At the r2SCAN+rVV10 level, cubic Laves phase HfV$_2$ shows a formation energy from the elements of 0.03 eV per atom.

At the BEEF-vdW level, GdScS$_3$ (Pnma, no. 62) shows a formation energy from the elements of -2.06 eV per atom.

At the SCAN level, TmAu$_2$ (I4/mmm, no. 139) shows a formation energy from the elements of -1.09 eV per atom.

According to vdW-DF2, SrGe$_2$ (P$\bar{3}$m1, no. 164) has a formation energy from the elements of -0.53 eV per atom.

At the r2SCAN+D4 level, cubic Rb$_2$TeBr$_6$ shows a formation energy from the elements of -1.18 eV per atom.

Experimentally, YPt (Pnma) has a formation enthalpy of -208 kJ/mol (powder, direct synthesis calorimetry at 1473 K). According to GGA-PBEsol, FeB-type YPt has a formation energy from the elements of -1.23 eV per atom.

At the RPBE level, CsLiSO$_4$ (Pnma, no. 62) shows a formation energy from the elements of -1.76 eV per atom.

At the r2SCAN+rVV10 level, cubanite (CuFe2S3) (Pnma) shows a formation energy from the elements of -0.55 eV per atom.